Computed values

[DFT-LDA] NaAlSe₂ in C2/c, -1.6% biaxial strain in the (001) plane (remark: doubtful: it relaxed to a cell whose proportions differ from the given one's by over 8%): strain energy per atom = 1.651 meV atom⁻¹, average in-plane stress (σxx + σyy)/2 (tensile > 0) = -0.742 GPa
[r2SCAN meta-GGA] stannic selenide in Fdd2: mean atomic volume = 33 Å^3/atom [experimental value: SnSe2 (P-3m1): volume = 25.73 Å³/atom (diffraction)]
[vdW-DF2] CaTc2O8 in P-3m1: calculated lowest direct band-gap energy E_dir = 3.149 eV
[PET-OMat-S (machine-learned potential)] AgCu2AuSn2 in I4mm: ΔHf = 0.0 eV atom⁻¹
[rVV10] gold(III) oxide chloride in P1̄: ΔHf = -0.2 eV atom⁻¹
[PET-OMat-S (machine-learned potential)] ZrTiNi in P4/nmm, on the lattice of ZrTiPd (remark: doubtful: it relaxed to a cell whose proportions differ from the given one's by over 8%): frequency of the lowest Γ-point optical mode (negative values denote imaginary frequencies) = 57.79 cm^-1
[r2SCAN meta-GGA] ordered GeSe₀.₂₅Te₀.₇₅ in Cmmm: frequency of the lowest Γ-point optical mode (negative values denote imaginary frequencies) = -119.7 cm^-1
[DFT (PBEsol)] Ga2Te5 in I4/m (remark: doubtful): mean clamped-ion dielectric constant = 17.17, isotropically averaged refractive index n(λ → ∞) = 4.144
[r2SCAN meta-GGA] LiZrPdAl in F-43m: average κL at 300 K = 12.36 W/mK, isotopically pure lattice thermal conductivity κ_pure at 300 K, averaged over x, y and z = 13.21 W/mK
[r2SCAN+SOC] BaLa₂Ag₃ in P4/mmm: mean density of states in a window of roughly ±0.2 eV centred on EF = 0.858 states/eV per atom
[PET-OMAD-S (machine-learned potential)] TiVW₂N₄ in Amm2 (remark: without LO-TO splitting): highest Γ-point phonon frequency = 661 cm^-1
[DFT (PBEsol)] TaCu2Al in P4/mmm (remark: without LO-TO splitting): highest Γ-point phonon frequency = 351 cm^-1